DFT results

Calculations on Ti2MoSi6 (C222) with r2SCAN meta-GGA yield a D(E) averaged from about 0.2 eV below to about 0.2 eV above E<sub>F</sub> of 0.272 states/eV per atom. With DFT (PBE), we obtain for a thin (110)-oriented layer of silicon disulfide (SiS<sub>2</sub>) (~10 Å thick, outermost S replaced by Te) an ionization potential of 5.8 eV. With HSE06 hybrid DFT, we obtain for a 2D sheet of SnGeS<sub>2</sub> an E<sub>vac</sub> − E<sub>CBM</sub> of 2.9 eV. With PBE+rVV10L, we obtain for P substituting for Ge in GeSi5 (P-1) (1 in 4) (remark: doubtful: it includes the strain energy of another functional's geometry) a ΔE<sub>sub</sub> of 0.2 eV. With DFT (PBE), we obtain for a Cd<sub>2</sub>ZnS<sub>3</sub>(100) slab (I-4m2) (4.1 Å thin film) an E<sub>vac</sub> − E<sub>CBM</sub> of 3.8 eV. Calculations on a GeSi<sub>3</sub>(001) slab (C2/m) (d<sub>slab</sub> = 6.7 Å, hydrogen termination) with vdW-DF-cx (remark: doubtful: it includes the strain energy of another functional's geometry) yield a surface energy referenced to the bulk and molecular H<sub>2</sub> of 0.707 J m-2. With WC, we obtain for an AlBN<sub>2</sub>(11-20) slab (P3m1) (5.7 Å thin film) an ionization potential of 5.1 eV. With DFT (PBEsol), we obtain for a Pb<sub>2</sub>SnSe<sub>3</sub>(100) slab (Immm) (6.4 Å thin film) (remark: doubtful) a vacuum work function of 4.4 eV. Calculations on a 2D sheet of Ge<sub>3</sub>Si<sub>3</sub>P<sub>4</sub>As<sub>2</sub> with DFT (PBEsol) yield a calculated maximum gap around the Fermi energy of 1.537 eV and a calculated ε(lowest unoccupied) − ε(highest occupied) of 1.537 eV. With DFT-LDA, we obtain for an orthorhombic nickel monosilicide(001) slab (Pnma) (5.5 Å thin film) a mean distance to the closest neighbouring atom of 2.210 Å, a vertical distance between the film's topmost and bottommost nuclei of 3.859 Å and a minimum distance between any two atoms of 2.188 Å. Calculations on a chalcopyrite lithium indium selenide(110) slab (I-42d) (6.3 Å thin film) with revTPSS yield an E<sub>vac</sub> − E<sub>CBM</sub> of 3.7 eV. With HSE06@PBE, we obtain for a Li<sub>2</sub>AgAlN<sub>2</sub>(100) slab (Pmn2<sub>1</sub>) (8.0 Å thin film) (remark: doubtful: the cells may differ in a second way, such as a distortion that only some of them made, so their differences needn't come from the stated change) an ionization potential of 4.4 eV. Calculations on fcc ruthenium metal with DFT (PBE) yield a D(E) averaged from about 0.4 eV below to about 0.4 eV above E<sub>F</sub> of 1.128 states/eV per atom, an isotropically averaged Drude plasma energy of 10.37 eV and a directionally averaged resistivity–mean free path product of 3.540 10⁻¹⁶ Ω m². As measured, Ru (P63/mmc) has a product of resistivity and mean free path of 5.06 10⁻¹⁶ Ω m² (film, by Fuchs' model, Fuchs-Sondheimer fit of resistivity against thickness). With DFT (PBE), we obtain for a neutral titanium vacancy in titania (TiO<sub>2</sub>) (P3<sub>1</sub>21) (cell size N<sub>atoms</sub> = 27) an average outward movement of the atoms coordinating the defect site of -0.026 Å and a maximum displacement of a host atom from its unrelaxed position of 1.215 Å. With DFT-LDA, we obtain for the (11-20) surface of MgCd2Zn2Te5 (R3m) (8.9 Å film) an E<sub>vac</sub> − E<sub>CBM</sub> of 3.7 eV. With DFT (PBE), we obtain for a (010) slab of tantala (Ta<sub>2</sub>O<sub>5</sub>) (Cmmm) (6.6 Å thin film) an ionization potential of 5.6 eV.